DFT results

* ordered Na0.75Li0.25I [R-3m]: DFT-PBE elastic stiffness c33 28.05 GPa, elastic stiffness c44 9.82 GPa
* Sn2SeS3 [R-3m]: DFT-r2SCAN elastic stiffness c33 94.98 GPa, elastic stiffness c44 26.35 GPa, Poisson's ratio (Voigt–Reuss–Hill average) 0.233, speed of sound (longitudinal, polycrystalline) 4.165 km/s, polycrystalline transverse sound velocity 2.458 km/s, Debye temperature from elastic constants 279.1 K
* cadmium thiogallate (CdGa2S4): AM05 elastic stiffness c33 54.18 GPa, elastic stiffness c44 32.84 GPa, Poisson's ratio (Voigt–Reuss–Hill average) 0.256, speed of sound (longitudinal, polycrystalline) 4.128 km/s, polycrystalline transverse sound velocity 2.363 km/s, Debye temperature from elastic constants 276.2 K [lab value: CdGa2S4 (phase not stated): Debye temperature = 373 K (80 K, calorimetric, effective value from heat capacity at the stated temperature)]
* ε-Ti2N [P42/mnm]: DFT-r2SCAN elastic stiffness c33 465.0 GPa, elastic stiffness c44 153.2 GPa, Poisson's ratio (Voigt–Reuss–Hill average) 0.263, speed of sound (longitudinal, polycrystalline) 8.752 km/s, polycrystalline transverse sound velocity 4.961 km/s, Debye temperature from elastic constants 712.0 K
* Al2 La1 Lu1 O6 [P-3m1]: DFT-PBE elastic stiffness c33 258.7 GPa, elastic stiffness c44 114.7 GPa
* ordered W0.25Mo0.75N [P-6m2]: DFT-PBE elastic stiffness c33 733.0 GPa, elastic stiffness c44 216.8 GPa
* Al1 N1 Zr2 [P63/mmc]: DFT-PBEsol elastic stiffness c33 254.2 GPa, elastic stiffness c44 114.3 GPa
* ordered Ge0.5Sn2.5N4 [I-4]: DFT-r2SCAN elastic stiffness c33 152.2 GPa, elastic stiffness c44 85.60 GPa, Poisson's ratio (Voigt–Reuss–Hill average) 0.287, empirical Vickers hardness estimate 7.801 GPa
* Al1 As1 In1 Sb1 [P3m1], using the InAlPSb cell parameters: PBE+D3(BJ) elastic stiffness c33 130.2 GPa, elastic stiffness c44 19.84 GPa, Poisson's ratio (Voigt–Reuss–Hill average) 0.329, speed of sound (longitudinal, polycrystalline) 4.474 km/s, polycrystalline transverse sound velocity 2.260 km/s, Debye temperature from elastic constants 250.0 K
* Li8 O6 Ti1 [P63cm]: DFT (LDA) elastic stiffness c33 146.2 GPa, elastic stiffness c44 64.75 GPa, Poisson's ratio (Voigt–Reuss–Hill average) 0.240, speed of sound (longitudinal, polycrystalline) 7.982 km/s, polycrystalline transverse sound velocity 4.667 km/s, Debye temperature from elastic constants 741.9 K
* ordered Sc0.5Al0.5N [P4/mmm], using the ScGaN2 cell parameters: DFT-PBE elastic stiffness c33 260.4 GPa, elastic stiffness c44 182.2 GPa
* YInAl2N4 [P4/mmm], on the lattice of ScInAl2N4: DFT-PBEsol elastic stiffness c33 487.8 GPa, elastic stiffness c44 165.9 GPa, Poisson's ratio (Voigt–Reuss–Hill average) 0.251, speed of sound (longitudinal, polycrystalline) 9.036 km/s, polycrystalline transverse sound velocity 5.208 km/s, Debye temperature from elastic constants 790.2 K
* Ga1 In2 O6 Sc1 [R3]: DFT (LDA) elastic stiffness c33 252.7 GPa, elastic stiffness c44 71.85 GPa, Poisson's ratio (Voigt–Reuss–Hill average) 0.331, speed of sound (longitudinal, polycrystalline) 6.782 km/s, polycrystalline transverse sound velocity 3.405 km/s, Debye temperature from elastic constants 504.5 K
* 2H-CuInO2: DFT-PBEsol elastic stiffness c33 337.6 GPa, elastic stiffness c44 17.88 GPa, Poisson's ratio (Voigt–Reuss–Hill average) 0.374, speed of sound (longitudinal, polycrystalline) 5.361 km/s, polycrystalline transverse sound velocity 2.404 km/s, Debye temperature from elastic constants 337.9 K
* 2H-WSe2: rVV10 elastic stiffness c33 56.17 GPa, elastic stiffness c44 14.32 GPa, Poisson's ratio (Voigt–Reuss–Hill average) 0.232 [lab value: WSe2 (2H, P63/mmc): C33 = 52.1 GPa (few layers, 300 K, Raman spectroscopy with linear chain analysis), C44 = 18.6 GPa (few layers, 300 K, Raman spectroscopy with linear chain analysis)]
* H4 Mg3 O5 [P-3m1]: rev-vdW-DF2 elastic stiffness c33 76.78 GPa, elastic stiffness c44 21.86 GPa, Poisson's ratio (Voigt–Reuss–Hill average) 0.222